Simulation summary

Calculations on W2Pt2AgAu (Imma) with OFR2 yield a density of electronic states g(E) within roughly 0.4 eV on either side of the Fermi level of 0.426 states/eV per atom. Calculations on Ti$_{2}$HfN$_{3}$ (No. 12) with SCAN yield a density of electronic states g(E) within roughly 0.4 eV on either side of the Fermi level of 0.383 states/eV per atom. With DFT (PBEsol), we obtain for Cd$_{7}$S$_{3}$SeTe$_{3}$ (No. 160) a density of electronic states g(E) within roughly 0.4 eV on either side of the Fermi level of 0.233 states/eV per atom. With DFT (PBEsol), we obtain for silver selenogallate (No. 40) a density of electronic states g(E) within roughly 0.4 eV on either side of the Fermi level of 0.168 states/eV per atom and a total energy with respect to the I$\bar{4}$2d-ordered phase of 64.94 meV per atom. Calculations on CuGa4MnSe8 (R3m) (+4.5% biaxial strain in the (0001) plane) with DFT (PBEsol) yield a density of electronic states g(E) within roughly 0.4 eV on either side of the Fermi level of 0.270 states/eV per atom, a spin polarization around the Fermi energy of 8.10 %, a maximum local spin moment of 3.530 Bohr magnetons, a strain energy E$_{s}$ of 32.83 meV per atom and a ⟨σ$_{∥}$⟩ (tension positive) of 5.262 GPa. With SG4, we obtain for In$_{2}$Au$_{3}$Pd$_{2}$Ni$_{2}$ (No. 1) (Cm ordering) a density of electronic states g(E) within roughly 0.4 eV on either side of the Fermi level of 0.588 states/eV per atom. With r2SCAN+SOC, we obtain for SnBi$_{2}$Zr$_{3}$ (No. 63) a density of electronic states g(E) within roughly 0.4 eV on either side of the Fermi level of 0.733 states/eV per atom. With DFT (PBEsol), we obtain for Ni$_{8}$IrCoNb$_{2}$ (No. 115) (uniaxial strain ∥ [100]: +1.6%, transverse dimensions constant) a density of electronic states g(E) within roughly 0.4 eV on either side of the Fermi level of 1.112 states/eV per atom, a spin polarization around the Fermi energy of -28.12 %, a maximum local spin moment of 1.480 Bohr magnetons, a strain energy E$_{s}$ of 3.445 meV per atom and a σ$_{uniaxial}$ (tensile > 0) of 6.236 GPa. Calculations on Cu2As2O7 (C2/m) with DFT (LDA) (remark: doubtful: the run may have ended in a false, metastable or unconverged electronic or spin state) yield a density of electronic states g(E) within roughly 0.4 eV on either side of the Fermi level of 0.396 states/eV per atom and a maximum local spin moment of 0.002 Bohr magnetons. With DFT (r2SCAN), we obtain for Ta$_{2}$Hf$_{3}$SbN$_{6}$ (No. 156) a density of electronic states g(E) within roughly 0.4 eV on either side of the Fermi level of 0.184 states/eV per atom. Calculations on NbHfS$_{4}$ (No. 164) with HISS yield a density of electronic states g(E) within roughly 0.4 eV on either side of the Fermi level of 0.276 states/eV per atom. With DFT (PBEsol), we obtain for GaMn$_{6}$ZrGe$_{5}$ (No. 187) a density of electronic states g(E) within roughly 0.4 eV on either side of the Fermi level of 0.630 states/eV per atom, a spin polarization around the Fermi energy of 25.47 % and a maximum local spin moment of 1.999 Bohr magnetons. With DFT (LDA), we obtain for Ta2WFe (P4/mmm) (spins ferromagnetic) a density of electronic states g(E) within roughly 0.4 eV on either side of the Fermi level of 0.758 states/eV per atom, a spin polarization around the Fermi energy of 10.54 % and a maximum local spin moment of 0.644 Bohr magnetons. With AM05, we obtain for Nb3Mo2CrC2N4 (Cm) a density of electronic states g(E) within roughly 0.4 eV on either side of the Fermi level of 0.387 states/eV per atom. With hybrid DFT (HSE06), we obtain for Hg$_{2}$SnPb$_{3}$Te$_{6}$ (No. 65) a density of electronic states g(E) within roughly 0.4 eV on either side of the Fermi level of 0.237 states/eV per atom. Calculations on Mg2ScPt9 (R-3m) with DFT (r2SCAN) yield a density of electronic states g(E) within roughly 0.4 eV on either side of the Fermi level of 0.606 states/eV per atom. With rVV10, we obtain for ReTa$_{3}$S$_{6}$Se$_{2}$ (No. 44) a density of electronic states g(E) within roughly 0.4 eV on either side of the Fermi level of 0.373 states/eV per atom. With DFT (r2SCAN), we obtain for Al$_{4}$Ni$_{7}$CoMn$_{4}$ (No. 215) a density of electronic states g(E) within roughly 0.4 eV on either side of the Fermi level of 0.441 states/eV per atom, a spin polarization around the Fermi energy of -27.67 % and a maximum local spin moment of 3.644 Bohr magnetons. With r2SCAN+SOC, we obtain for AuZnAg$_{8}$La$_{10}$ (No. 139) a density of electronic states g(E) within roughly 0.4 eV on either side of the Fermi level of 0.962 states/eV per atom. With TM, we obtain for Al$_{3}$SbAs$_{2}$ (No. 164) (P3m1 chemical order, 17% hetero-pairs) a density of electronic states g(E) within roughly 0.4 eV on either side of the Fermi level of 0.311 states/eV per atom and an energy relative to the P$\bar{3}$m1 ordering with 33% unlike pairs of 8.248 meV per atom. In the lab, CrN (orthorhombic antiferromagnetic, Pnma) shows an ordered moment of 2.36 μB (for Cr, neutron diffraction). Calculations on chromium(III) nitride (No. 139) with DFT (LDA) yield a density of electronic states g(E) within roughly 0.4 eV on either side of the Fermi level of 0.856 states/eV per atom and a maximum local spin moment of 1.860 Bohr magnetons. With BEEF-vdW, we obtain for Mn2Co2Al7 (C2/m) a density of electronic states g(E) within roughly 0.4 eV on either side of the Fermi level of 0.613 states/eV per atom, a spin polarization around the Fermi energy of -7.29 % and a maximum local spin moment of 1.800 Bohr magnetons. Calculations on SnPtHf$_{6}$ (No. 147) with r2SCAN-L yield a density of electronic states g(E) within roughly 0.4 eV on either side of the Fermi level of 0.842 states/eV per atom. With DFT (PBEsol), we obtain for Nb$_{12}$TiTa$_{2}$ (No. 87) a density of electronic states g(E) within roughly 0.4 eV on either side of the Fermi level of 1.407 states/eV per atom. Calculations on In$_{2}$Zr$_{3}$S$_{6}$ (No. 12) ((010) biaxial strain, ε = -1.5%) with DFT (r2SCAN) yield a density of electronic states g(E) within roughly 0.4 eV on either side of the Fermi level of 0.375 states/eV per atom, a strain energy E$_{s}$ of 3.398 meV per atom and a ⟨σ$_{∥}$⟩ (tension positive) of -1.483 GPa. With DFT (PBEsol), we obtain for Fe2Cu3Ge (P63/mmc) a density of electronic states g(E) within roughly 0.4 eV on either side of the Fermi level of 0.626 states/eV per atom, a spin polarization around the Fermi energy of -47.24 % and a maximum local spin moment of 2.554 Bohr magnetons. With BEEF-vdW, we obtain for SnNiMn (No. 63) a density of electronic states g(E) within roughly 0.4 eV on either side of the Fermi level of 0.659 states/eV per atom, a spin polarization around the Fermi energy of -39.35 % and a maximum local spin moment of 3.413 Bohr magnetons. With DFT (PBEsol), we obtain for Ru2Cu7Al3 (I-4m2) (+3% biaxial strain in the (001) plane, other dimensions held) a density of electronic states g(E) within roughly 0.4 eV on either side of the Fermi level of 0.483 states/eV per atom, a spin polarization around the Fermi energy of -4.07 %, a maximum local spin moment of 0.257 Bohr magnetons, a strain energy E$_{s}$ of 21.70 meV per atom and a ⟨σ$_{∥}$⟩ (tension positive) of 9.082 GPa. Calculations on AlZn$_{2}$Au$_{8}$ (No. 12) ((100) biaxial strain, ε = -2%) with HISS yield a density of electronic states g(E) within roughly 0.4 eV on either side of the Fermi level of 0.216 states/eV per atom. With DFT (r2SCAN), we obtain for NiVSi (No. 62) (+1.5% [001]/[100] shear strain) a density of electronic states g(E) within roughly 0.4 eV on either side of the Fermi level of 0.723 states/eV per atom, a strain energy E$_{s}$ of 0.869 meV per atom and a shear stress τ of 1.570 GPa. Calculations on Pt$_{2}$Ti (No. 141) with OFR2 yield a density of electronic states g(E) within roughly 0.4 eV on either side of the Fermi level of 0.918 states/eV per atom. Calculations on Pd3Au2Al (Cmmm) (-2% biaxial strain in the (001) plane) with DFT (PBEsol) yield a density of electronic states g(E) within roughly 0.4 eV on either side of the Fermi level of 0.322 states/eV per atom, a strain energy E$_{s}$ of 3.792 meV per atom and a ⟨σ$_{∥}$⟩ (tension positive) of -1.987 GPa.